Volume, by material and method

YIr3B2 (C2/m). Calculations give 13.96 Å³/atom with r²SCAN. Experiment gives 13.18 Å³/atom (diffraction).

perovskite HoVO3. Calculations give 10.98 Å³/atom with r2SCAN+U+rVV10, 11.08 Å³/atom with HSE, 11.02 Å³/atom with r2SCAN+rVV10, 11.07 Å³/atom with r²SCAN and 11.08 Å³/atom with r2SCAN+U. Experiment gives 11.35 Å³/atom (diffraction).

K2RuO3(OH)2 (P212121). Calculations give 14 Å³/atom with r²SCAN. In the lab it is 14.28 Å³/atom (diffraction).

C10H8Cl2CoN2 (P-1). Calculations give 10.97 Å³/atom with r2SCAN+rVV10. In the lab it is 11.46 Å³/atom (180 K, diffraction).

Cd3Zr (P4/mmm). Calculations give 19.72 Å³/atom with DFT-LDA, 20.47 Å³/atom with SCAN+rVV10, 21.73 Å³/atom with PET-OMat-S (machine-learned potential), 21.08 Å³/atom with r²SCAN and 20.36 Å³/atom with GGA-PBEsol. Measurements give 20.99 Å³/atom (diffraction).

high-temperature monoclinic BiPO4. Calculations give 13.27 Å³/atom with r2SCAN+rVV10, 13.88 Å³/atom with HSE, 13.35 Å³/atom with r2SCAN+D4, 13.58 Å³/atom with r²SCAN and 14.16 Å³/atom with GGA-PBE. In the lab it is 13.44 Å³/atom (diffraction).

LiGe (I41/a). Calculations give 16.83 Å³/atom with GGA-PBEsol, 16.68 Å³/atom with PET-OMAD-S (machine-learned potential), 17.07 Å³/atom with r²SCAN, 17.08 Å³/atom with HSE and 17.48 Å³/atom with GGA-PBE. Experiment gives 17.23 Å³/atom (293 K, diffraction).

SrMnGe (P4/nmm). Calculations give 24.1 Å³/atom with r²SCAN, 23.75 Å³/atom with GGA-PBEsol, 22.71 Å³/atom with DFT-LDA, 26.87 Å³/atom with SevenNet-0 (machine-learned potential) and 23.82 Å³/atom with GGA-PBE. In the lab it is 24.26 Å³/atom (diffraction) and 24.24 Å³/atom (diffraction).

L12 Pt3Pb. Calculations give 18.88 Å³/atom with vdW-DF, 16.95 Å³/atom with HSE, 16.48 Å³/atom with DFT-LDA, 17.73 Å³/atom with optB88-vdW and 17.61 Å³/atom with GGA-PBE. Measurements give 16.71 Å³/atom (diffraction).

CaAgP (P-62m). Calculations give 19.12 Å³/atom with GGA-PBEsol, 18.63 Å³/atom with DFT-LDA, 19.9 Å³/atom with r²SCAN, 19.45 Å³/atom with PET-MAD-S 1.6+D3(BJ) (machine-learned potential) and 20.17 Å³/atom with GGA-PBE. Experiment gives 19.93 Å³/atom (diffraction).

C18H16S2 (P-1). Calculations give 9.21 Å³/atom with r2SCAN+rVV10. Experiment gives 9.55 Å³/atom (100 K, diffraction).

C8H8O2S2 (P-1). Calculations give 10.59 Å³/atom with HSE06+D3, 10.02 Å³/atom with r2SCAN+rVV10, 10.17 Å³/atom with rVV10 and 10.13 Å³/atom with r2SCAN+D3(BJ). Measurements give 10.90 Å³/atom (293 K, diffraction).

perovskite NaSbO3 (Pnma). Calculations give 11.26 Å³/atom with HSE, 11.82 Å³/atom with GGA-PBE, 11.3 Å³/atom with r²SCAN, 11.19 Å³/atom with r2SCAN+rVV10 and 11.48 Å³/atom with GGA-PBEsol. Experiment gives 11.21 Å³/atom (diffraction).

C6H9AsO6 (R3c). Calculations give 10.83 Å³/atom with r²SCAN and 9.98 Å³/atom with r2SCAN+rVV10. Experiment gives 11.02 Å³/atom (diffraction).

BaYb2Se4 (Pnma). Calculations give 28.03 Å³/atom with r2SCAN+rVV10. Measurements give 27.47 Å³/atom (100 K, diffraction).

FeMoO4Cl (P4/nmm). Calculations give 18.73 Å³/atom with GGA-PBE, 16.9 Å³/atom with r²SCAN, 16.96 Å³/atom with r2SCAN+U, 16.15 Å³/atom with r2SCAN+rVV10 and 17.24 Å³/atom with rVV10. Experiment gives 16.24 Å³/atom (diffraction).